formula; space group; system; functional; remark; result; expt.
Mg2Ga4Sn; I4/mmm; -; r2SCAN meta-GGA; -; "ρ_calc 5.27 g/cm³; E_hull (compound itself excluded from the hull) 37 meV atom⁻¹; cohesive energy Ec 2.67 eV atom⁻¹; DOS at the Fermi level 0.25 per eV per atom"; -
W2BaCs2O8; C2/c; -; r2SCAN meta-GGA; -; K0 34 GPa; -
In3Au2Rb; P-3m1; -; r2SCAN meta-GGA; with spin-orbit coupling; E_hull (compound itself excluded from the hull) 55 meV atom⁻¹; -
In5CuK4Se10; Cc; -; r2SCAN meta-GGA; -; theoretical Eg 1.90 eV; -
PaTlO3; Pm-3m; -; HSEsol; -; enthalpy of formation -2.86 eV atom⁻¹; -
titanium dioxide-OI; -; -; r²SCAN+U; -; enthalpy of formation -3.21 eV atom⁻¹; formation enthalpy = -941.8 kJ/mol (brookite, 298 K)
AuBeAgGeTe4; I-4; -; HSE06+D3; -; "theoretical direct band gap 1.05 eV; ρ_calc 6.94 g/cm³; E_hull (compound itself excluded from the hull) 47 meV atom⁻¹"; -
boron oxide; Pbcn; temperature: 300; HSE06 hybrid DFT; -; HSE06 lattice thermal conductivity κ_lat in the c direction at 300 K from the phonon Boltzmann equation 95.04 W/(m·K); B2O3 (amorphous): thermal conductivity = 0.52 W/(m K) (298 K, hot-wire)
Ruddlesden-Popper MnSr2O4; -; -; r²SCAN+U; without LO-TO splitting; highest phonon wavenumber at q = 0 (without LO–TO splitting) 531 cm^-1; -
V3B4; Immm; -; r2SCAN meta-GGA; -; mean atomic volume 8.4 A^3/atom; volume = 8.52 Å³/atom (diffraction)
FeCsO4; Pnma; -; r²SCAN+U; -; net magnetic moment μ 0.17 Bohr magnetons per atom; -
(111) CaGeSe2 surface; Pm; -; r²SCAN+rVV10; -; surface energy σ 0.53 J m-2; -